Computed values

| compound | symmetry | case | theory | remark | mean atomic volume [Å³ per atom] | lab value |
|---|---|---|---|---|---|---|
| WMo3N4 | No. 12 | - | PBE | - | 10 | - |
| HfZrTi2N2 | No. 4 | - | PBE | - | 14 | - |
| FeCo2Mn2 | No. 139 | - | MACE-MPA-0 (machine-learned potential) | - | 11 | - |
| VMn2As12 | No. 15 | - | PBE | - | 18 | - |
| Ni6Si2Ge | No. 174 | under an applied pressure of 5 GPa | PBEsol | - | 11 | - |
| Ti3NiSi4 | Pm | +2% biaxial strain in the (001) plane | PBEsol | - | 14 | - |
| wurtzite MgS | No. 186 | - | PBE | - | 23 | MgS (Fm-3m): volume = 17.61 Å³/atom (diffraction) |
| TiTaAlC | No. 164 | P-3m1 configuration, 17% heteroatomic pairs | MACE-MPA-0 (machine-learned potential) | - | 14 | - |
| LaInN2 | No. 123 | - | r2SCAN | - | 16 | - |
| ZnAs | No. 61 | +1.2% axial strain in the [010] direction | PET-OMat-S (machine-learned potential) | - | 20 | unstrained ZnAs (Pbca): volume = 19.46 Å³/atom (100 K, diffraction) |
| Fe2Ni2O | No. 65 | +0.75% axial strain in the [001] direction | PBEsol | - | 11 | - |
| CaH12O6Br2 | No. 150 | -1% axial strain in the [0001] direction | vdW-DF-cx | - | 10 | unstrained CaH12O6Br2 (P321): volume = 11.04 Å³/atom (diffraction) |
| CaMnSb2 | No. 139 | - | PBE | not the ground state | 25 | - |
| Fe2GaB2 | No. 65 | - | PBE | - | 9 | - |
| ZrO2 | No. 60 | - | MACE-MPA-0 (machine-learned potential) | - | 13 | ZrO2 (P21/c): volume = 11.72 Å³/atom (diffraction) |
| cubic SrTiO3 | - | +0.8% axial strain in the [110] direction | PET-MAD-S 1.6 (machine-learned potential) | - | 12 | unstrained SrTiO3 (Pm-3m): volume = 11.91 Å³/atom (diffraction) |
| Mg2AsO5 | Pnnm | -1% uniaxial strain along [010] | SevenNet-0 (machine-learned potential) | - | 14 | - |
| WTa5Cr2N8 | No. 12 | - | MACE-MPA-0 (machine-learned potential) | - | 10 | - |
| Li2NaPb | Fm-3m | - | MACE-MPA-0 (machine-learned potential) | - | 22 | - |
| GeSc2Se2Te2 | R-3m | at 2 GPa | PBE+D3(BJ) | - | 25 | - |
| Ca2MgZn3O6 | No. 146 | - | PBE | - | 14 | - |
| Ba4ScNbSe8 | No. 12 | - | PBEsol | - | 30 | - |
| Pb2SSe | No. 166 | - | PBEsol | - | 27 | - |
| Nb2WMoS8 | Pmm2 | - | PBE+D3(BJ) | - | 18 | - |
| La2TiFeS6 | No. 225 | - | PBEsol | - | 19 | - |
| Al3P2Sb | No. 156 | - | PET-MAD-S 1.6 (machine-learned potential) | - | 23 | - |
| ZnVAsO6 | Cm | - | vdW-DF | - | 13 | - |
| SrNiSnH | No. 129 | (100) biaxial strain, ε = +1.2% | PET-OMat-S (machine-learned potential) | - | 20 | - |
| EuBi2O4Br | No. 123 | (001) biaxial strain, ε = -1.2% | PBE | - | 18 | unstrained EuBi2O4Br (P4/mmm): volume = 17.46 Å³/atom (diffraction) |
| Hg4ZnS5 | No. 160 | (10-10) biaxial strain, ε = -2.4% | Stillinger-Weber (force field) | - | 23 | - |
| PNbS4 | No. 82 | (001) biaxial strain, ε = +2% | SevenNet-l3i5 (machine-learned potential) | - | 29 | - |
| SiO2 | C2/c | -3% uniaxial strain along [001] | PBE | - | 15 | unstrained SiO2 (C2/c): volume = 17.22 Å³/atom (diffraction) |